Formula, Space group, Functional, Remark, Calculated bandgap energy [eV], lab value
Rb2 S4 Te1, "P2_1/c, monoclinic", r2SCANh, -, 2.54, -
zinc palladium fluoride (ZnPdF6), "R-3, rhombohedral", HSE06 hybrid DFT, -, 3.87, -
calcium tin telluride (CaSn4Te5), "I4/mmm, tetragonal", HSE06 hybrid DFT, -, 0.53, -
aluminum selenide (AlSe), "R3m, rhombohedral", an optimally tuned hybrid with spin-orbit coupling, -, 2.22, -
Ge1 O4 Sr2, "P-3m1, trigonal", HSE06 hybrid DFT, -, 4.19, -
C1 N2 Zn1, "I-42d, tetragonal", HSE06 hybrid DFT, -, 4.85, band gap = 4.32 eV (indirect gap)
Lu1 S3 Sb1, "P2_1/m, monoclinic", HSE06 hybrid DFT, -, 1.57, -
osmium antimonide (OsSb4), "C2/m, monoclinic", HSE06 hybrid DFT, -, 0.39, -
Ga1 Ge1 O3, "P-31m, trigonal", TASK, -, 3.96, -
Ag2TeO3, P21/c, an optimally tuned hybrid with spin-orbit coupling, -, 4.46, -
thallium titanium oxide (Tl2Ti2O7), "C2/m, monoclinic", r2SCAN meta-GGA, -, 2.19, -
strontium erbium rhodium oxide (Sr3ErRhO6), "R-3c, rhombohedral", r2SCAN+rVV10, 4f levels left out, 2.68, -
ZrMnIr intermetallic, "Imma, orthorhombic", r2SCAN meta-GGA, -, 0.00, -
iridium tantalum oxide (IrTaO4), "I4_1md, tetragonal", DD-r2SCANH with spin-orbit coupling, -, 2.30, -
potassium lead oxide (K2Pb2O3), "I2_13, cubic", DD-r2SCANH with spin-orbit coupling, -, 2.43, -
strontium molybdenum oxide (Sr3Mo2O9), "C2/c, monoclinic", HSE06 hybrid DFT, -, 4.03, -
Ta4Al5 intermetallic, "I4/mmm, tetragonal", r2SCAN meta-GGA, -, 0.00, -
CuPt-ordered GaAlAs2, "R3m, rhombohedral", DD-r2SCANH with spin-orbit coupling, -, 1.72, -
Cs2NaSbBr6, Fm-3m, HSE06 hybrid DFT, -, 3.17, -
neodymium antimonide (NdSb2), "Cmce, orthorhombic", r2SCAN+rVV10, 4f levels left out, 0.00, -
Cs4KLiGa2F12, R-3m, HSE06 hybrid DFT, -, 8.69, -
Ho4CdS7, Cm, TASK, 4f levels left out, 2.17, -
AuGeTe, P3m1, r2SCAN+rVV10, -, 0.00, -
scheelite ErVO4, -, DD-r2SCANH, 4f levels left out, 4.99, -
trirutile Al2TeO6, -, r2SCAN meta-GGA, -, 3.06, -
nickel vanadium fluoride (NiVF6), "R-3, rhombohedral", r2SCAN meta-GGA, -, 0.85, -
tungsten oxide (W17O47), "P2/m, monoclinic", r2SCANh, -, 0.00, -
RuGa2 intermetallic, "Fddd, orthorhombic", DD-r2SCANH with spin-orbit coupling, -, 0.43, optical gap = 0.85 eV (298 K)
CsYCdSe3, Cmcm, HSE06 hybrid DFT, -, 3.14, "optical gap = 2.54 eV (for light along the 11.1 Å axis, at an unstated temperature, by optical absorption, on a single crystal)"
Cu2 Mg1 S4 Si1, "Pmn2_1, orthorhombic", DD-RSH-CAM with spin-orbit coupling, -, 3.84, "band gap = 3.2 eV (powder, UV/Vis/NIR diffuse reflectance)"
Ca4 Ge1 O6, "R-3c, rhombohedral", HSE06 hybrid DFT, -, 5.31, -
xenotime-type HoAsO4, -, HSE06 hybrid DFT, 4f levels left out, 6.13, -